Within r²SCAN, EuNBr (C2/m, No. 12) is found to have a formation energy of -1.54 eV/atom.
BaMn$_{2}$N$_{2}$ (I4/mmm, No. 139) was studied in r²SCAN, where its density equals 6.28 g/cm³, its energy above competing phases equals 12 meV/atom and its cohesive energy equals 4.28 eV/atom.
Within GGA-PBE, cubic K$_{2}$ReBr$_{6}$ (Fm$\bar{3}$m, No. 225) is found to have a volume of 33.4 Å³/atom. Measurements on it find a volume of 31.65 Å³/atom (diffraction).
MnSbO4 (P21/c) was studied in r²SCAN+U, where its formation energy equals -1.82 eV/atom.
Within GGA-PBE, LiNd$_{2}$IrO$_{6}$ (P2$_{1}$/c, No. 14) is found to have a density of 7.85 g/cm³, an energy above competing phases of -45 meV/atom and a states at Fermi level of 0.45 per eV per atom.
HfNiBe$_{2}$ (Cmcm, No. 63) was studied in r²SCAN, where its volume equals 12.1 Å³/atom.
Within r²SCAN, PbSnF$_{4}$ (P2$_{1}$/m, No. 11) is found to have a volume of 16.6 Å³/atom.
Li2BaSnSe4 (I-42m) was studied in r²SCAN+rVV10, where its volume equals 26.8 Å³/atom.
Sc$_{2}$AlTe$_{2}$Br$_{5}$ (C2/m, No. 12) was studied in r²SCAN+D4, where its formation energy equals -1.48 eV/atom.
Within GGA-PBE, RuIn$_{3}$ (P4$_{2}$/mnm, No. 136) is found to have a formation energy of -0.14 eV/atom.
Within r²SCAN, SrFeN$_{2}$ (I$\bar{4}$2d, No. 122) is found to have a volume of 13.7 Å³/atom.
TiS3 (P21/m) was studied in DD-r²SCANH, where its theoretical band gap equals 1.09 eV. As measured, it has a band gap of 1.07 eV (optical absorption).
YAc$_{3}$Te$_{6}$ (R$\bar{3}$c, No. 167) (gap: HSE06, wavelength: 589, thickness: 500) was studied in r²SCAN+rVV10, where its theoretical Kane energy of the transition across the least direct gap equals 0.14 eV.
Within r²SCAN+rVV10, rock-salt EuS (Fm$\bar{3}$m, No. 225) is found to have a density of 6.15 g/cm³, an energy above competing phases of -527 meV/atom, a cohesive energy of 5.23 eV/atom and a states at Fermi level of 0.38 per eV per atom. In the lab, it shows a density of 5.7 g/cm³ (cubic) and a cohesive energy of 204.8 kcal/mol (298 K).
Within r²SCAN, VMnCoB$_{2}$ (Imm2, No. 44) is found to have a magnetic moment of 0.37 μB/atom.
Within r²SCAN+rVV10, SnHgCs₂Te₄ (#121) is found to have a bulk modulus of 19 GPa.
LaFeTeO6 (P-31c) was studied in HSE, where its largest atomic moment equals 4.06 μB, its magnetisation equals 0.00 T and its lead of parallel spins over the best other order equals -2 meV per magnetic atom.
GdYb$_{3}$O$_{4}$F (R3m, No. 160) was studied in r²SCAN, where its density equals 10.01 g/cm³, its energy above competing phases equals 102 meV/atom and its cohesive energy equals 5.87 eV/atom.
Within r²SCAN, UPdSb (P63/mmc) is found to have a density of 10.89 g/cm³ and a cohesive energy of 4.77 eV/atom.
Within r²SCAN+U, V$_{2}$B$_{2}$O$_{5}$ (P2$_{1}$, No. 4) is found to have a magnetic moment of 0.00 μB/atom.
Within r²SCAN+U, Fe$_{3}$VO$_{6}$ (Pna2$_{1}$, No. 33) is found to have a formation energy of -1.88 eV/atom.
AcO(NO$_{3}$) (Pmmn, No. 59) was studied in r²SCANh, where its theoretical band gap equals 3.80 eV.
Within r²SCAN, LiTlO$_{2}$ (I4$_{1}$/amd, No. 141) is found to have a density of 8.44 g/cm³, an energy above competing phases of 31 meV/atom and a cohesive energy of 3.56 eV/atom.
LiYS2 (Pmmn) was studied in r²SCANh, where its formation energy equals -2.14 eV/atom.
Within GGA-PBE, AgScZrSe$_{4}$ (Imma, No. 74) is found to have a formation energy of -1.21 eV/atom.
VBO$_{4}$ (I$\bar{4}$, No. 82) (ISPIN = 1) was studied in r²SCAN+U, where its volume equals 13.9 Å³/atom.
Within r²SCAN, LiNbIrSn (F$\bar{4}$3m, No. 216) is found to have a bulk modulus of 164 GPa.
CoOsAs4 (C2/m) was studied in r²SCAN, where its density equals 9.37 g/cm³, its energy above competing phases equals 18 meV/atom, its cohesive energy equals 4.32 eV/atom and its states at Fermi level equals 0.057 per eV per atom.
Within r²SCAN, Pd$_{2}$InBi$_{2}$ (I4/mmm, No. 139) is found to have a shear modulus of 20 GPa and a Young's modulus of 55 GPa.
YbCoH$_{3}$ (Pm$\bar{3}$m, No. 221) was studied in r²SCAN, where its magnetic moment equals 0.00 μB/atom.
ThRuP (P6$_{3}$/mmc, No. 194) was studied in r²SCAN+rVV10, where its density equals 10.34 g/cm³, its energy above competing phases equals 47 meV/atom, its cohesive energy equals 6.68 eV/atom and its states at Fermi level equals 1.05 per eV per atom.
Within r²SCAN+U, Fe2O(AsO4) (C2/c) is found to have a largest altermagnetic splitting of 0.41 eV and a mean altermagnetic splitting of 0.088 eV.